{"formula": "Tl3SeF", "sg": "P21/m", "case": "(010) surface, 6.3 Å film", "xc": "HSE", "EA [eV]": 2.9}
{"formula": "triclinic ZnPt₄SrSb", "sg": "#2", "case": "neutral vacant Pt site (site 3 of 4), simulation box of 42 atoms", "xc": "GGA-PBEsol", "D(E) averaged from about 0.4 eV below to about 0.4 eV above EF [states/eV per atom]": 0.366}
{"formula": "monoclinic IrTi₂Si₂", "sg": "#12", "case": "Ru atom occupying an Ir lattice site, substituted fraction x = 1/6", "xc": "r2SCAN+rVV10", "D(E) averaged from about 0.4 eV below to about 0.4 eV above EF [states/eV per atom]": 0.589}
{"formula": "RuRh2Pt", "sg": "I4/mmm", "case": "(100) surface, 5.7 Å film", "xc": "optB86b-vdW", "D(E) averaged from about 0.2 eV below to about 0.2 eV above EF [states/eV per atom]": 1.404}
{"formula": "rhombohedral RhNaSe₂", "sg": "#166", "case": "(11-20) facet, thickness t = 3.8 Å", "xc": "DFT-LDA", "E_vac − EF [eV]": 4.4}
{"formula": "Sr2ScO3F", "sg": "P4/nmm", "xc": "r2SCAN+D3(BJ)-ATM", "calculated energy gap [eV]": 4.3, "observed": "Sr2ScO3F (K2MgF4-type layered perovskite, I4/mmm): band gap 5.38 eV (powder, diffuse reflectance spectroscopy)"}
{"formula": "tetragonal BSi₂P", "sg": "#122", "xc": "DFT-LDA", "formation energy [eV per atom]": -0.2}
{"formula": "NbRhAs2", "sg": "Pnma", "case": "Au substituting for Rh, 1 in 8", "xc": "GGA-PBEsol", "D(E) averaged from about 0.4 eV below to about 0.4 eV above EF [states/eV per atom]": 0.390}